Compound & Space group & Case & Method & Remark & Result & experimental value \\
\hline
Hf₃Co₄Si₄ & Immm & - & DFT (r2SCAN) & - & E_form -0.74 eV/atom & - \\
Cs2NaAlF6 & P-6m2 & - & DFT (r2SCAN) & - & E_form -3.35 eV/atom & - \\
Sc₆Mg₂H₁₁ & P3m1 & nonmagnetic calculation & DFT (r2SCAN) & - & ρ 2.61 g/cm³; E_coh 3.43 eV/atom; electronic DOS g(EF) 0.28 per eV per atom & - \\
TlAuTe₄ & P2/c & - & r2SCAN+rVV10 & - & E_form -0.06 eV/atom & - \\
Y₃CHSe₂ & P6₃/mmc & - & DD-r2SCANH with spin-orbit coupling & - & computed VBM–CBM gap 0.93 eV & - \\
BaRuO₄ & I4̄2m & - & DFT (r2SCAN) & - & total magnetic moment per atom 0.00 μ_B/atom & - \\
LuCd₂Al & Fm3̄m & - & DFT (r2SCAN) & - & volume 21.0 Å3/atom & - \\
Cs3Ag4C16Cl7 & Pm & - & r2SCAN+rVV10 & - & volume 17.5 Å3/atom & - \\
Mg₄Ni₃O₈ & I4/mmm & transition: Néel & r2SCAN+U fit to orders & - & Weiss temperature θ from a fit to spin-configuration energies -522 K; width of the magnon spectrum from mapping the energies of magnetic orders onto a spin model 120 meV; magnon speed from a fit to the energies of magnetic configurations 43.4 km s⁻¹ & - \\
Cs₄BSe₂I₃ & P2/m & - & DFT (r2SCAN) & - & ρ 3.96 g/cm³; decomposition energy (negative if stable) 45 meV/atom; E_coh 3.12 eV/atom & - \\
Cs3Zr2Cl9 & R-3c & - & r2SCAN+rVV10 & - & ρ 3.61 g/cm³; decomposition energy (negative if stable) 8 meV/atom; E_coh 4.18 eV/atom & - \\
LiTaWO6 & R3 & - & DFT (r2SCAN) & - & computed VBM–CBM gap 4.30 eV & - \\
SClF₃ & P4̄3m & - & r2SCAN+D4 & - & ρ 1.90 g/cm³; decomposition energy (negative if stable) 55 meV/atom & - \\
MgCoNi & Imma & - & DFT (r2SCAN) & - & total magnetic moment per atom 0.69 μ_B/atom & - \\
Li₅AuO₄ & C2/m & - & r2SCANh & - & total magnetic moment per atom 0.00 μ_B/atom & - \\
YIr₂C & R3̄m & - & the learned potential PET-MAD, at its own relaxed structure and not DFT's & - & mean atomic volume of the MLFF-optimized structure 18.77 Å3/atom; MLIP formation energy (MLIP-relaxed structures) 0.371 eV/atom; formation energy with respect to competing phases, with relaxations and energies from the same ML interatomic potential 1034 meV/atom & - \\
Mg2C & Fm-3m & - & r2SCAN+rVV10 & - & ρ 2.54 g/cm³; decomposition energy (negative if stable) 153 meV/atom; E_coh 3.63 eV/atom & density 2.503 g/cm³ (cubic) \\
MnTcF₆ & P2/c & element: Mn & r2SCAN+U+V (U and V by linear response) & - & largest atomic magnetic moment from r²SCAN+U+V 4.13 Bohr magnetons & - \\
CePrAl₂O₆ & R32 & - & DFT (PBE) & - & volume 11.0 Å3/atom & - \\
SrCuIO₆ & R3 & - & r2SCAN+rVV10 & the magnetic order is undecided & total magnetic moment per atom 0.00 μ_B/atom & - \\
iron trialuminide & P4₂/mnm & - & DFT (PBE) & - & computed VBM–CBM gap 0.14 eV & - \\
lithium iron dioxide & P2₁ & - & r2SCAN+U & - & decomposition energy (negative if stable) 34 meV/atom & - \\
NaMn2O4 & C2/m & - & DFT (r2SCAN) & - & computed smallest direct gap 0.79 eV & - \\
KPb₂Br₅ & I4/mcm & - & hybrid DFT (HSE06) & - & computed VBM–CBM gap 3.78 eV & KPb2Br5 (monoclinic, P21/c): optical gap 3.46 eV (optical absorption edge) \\
Pu₅Ru₃ & I4/mcm & - & DFT (PBE) & - & computed VBM–CBM gap 0.00 eV & - \\
Hf₂Fe₃Ge & P6₃/mmc & - & DFT (r2SCAN) & - & E_form -0.40 eV/atom & - \\
Ag₃Sb & I4̄3m & - & DFT (r2SCAN) & - & ρ 9.37 g/cm³; decomposition energy (negative if stable) 85 meV/atom; E_coh 2.70 eV/atom; electronic DOS g(EF) 0.32 per eV per atom & Ag3Sb (dyscrasite, Pmm2): density 9.75 g/cm³ (X-ray density from cell) \\
La₂Co₄Ge₃Sb & Amm2 & - & DFT (r2SCAN) & - & E_form -0.52 eV/atom & - \\
KAg2PS4 & I-42m & - & r2SCAN+rVV10 & - & computed smallest direct gap 1.89 eV & - \\
Y2Ni2Sn & Immm & - & DFT (PBE) & - & ρ 6.81 g/cm³; decomposition energy (negative if stable) 3 meV/atom; E_coh 4.81 eV/atom; electronic DOS g(EF) 0.72 per eV per atom & - \\
Cr₂SeS₂ & C2/c & - & DFT (r2SCAN) & - & ρ 4.50 g/cm³; decomposition energy (negative if stable) 10 meV/atom; E_coh 4.05 eV/atom & - \\
LaRuSn & P4/nmm & - & DFT (r2SCAN) & - & E_form -0.60 eV/atom & - \\